formula	space group	case	functional	remark	result	measured
HfTi2InB	P4/mmm	-	PET-OMat-S (machine-learned potential)	-	formation enthalpy -0.38 eV per atom	-
disilver trioxide (Ag2O3)	#43	biaxially strained by -2% in the (100) plane	HSE06	-	theoretical E_g 1.96 eV	-
β-tungsten diphosphide	-	+2% biaxial strain in (100), no Poisson relaxation	WC	-	N(E) within ~0.2 eV of E_F 0.181 states/eV per atom	-
15R-zinc(II) sulfide	#160	biaxially strained by -0.8% in the (0001) plane	r²SCAN	-	ε_s 8.3	unstrained ZnS (F-43m): static permittivity 8.9 (300 K, oscillator fit to infrared reflectivity)
RhHfSi2	#31	in the HfNiSi2 lattice	HSE12s	-	N(E) within ~0.2 eV of E_F 0.264 states/eV per atom	-
Au2BaB2	#139	-	MACE-MPA-0 (machine-learned potential)	-	elastic stiffness constant C44 10.28 GPa; Poisson's ratio (Voigt–Reuss–Hill average) 0.345; isotropic aggregate V_P 2.800 km/s; aggregate shear-wave velocity V_S 1.361 km/s; Debye temperature from elastic constants 167.0 K	-
Al3GaP3Sb	#8	-3% [010] uniaxial strain, lateral dimensions fixed	GGA-PBEsol	-	strain energy per atom 8.781 meV per atom; stress along the uniaxial loading direction (positive for tension) -4.301 GPa	-
Mo2AlInO8	#164	-	vdW-DF2	without LO-TO splitting	highest Γ-point phonon frequency 941 1/cm	-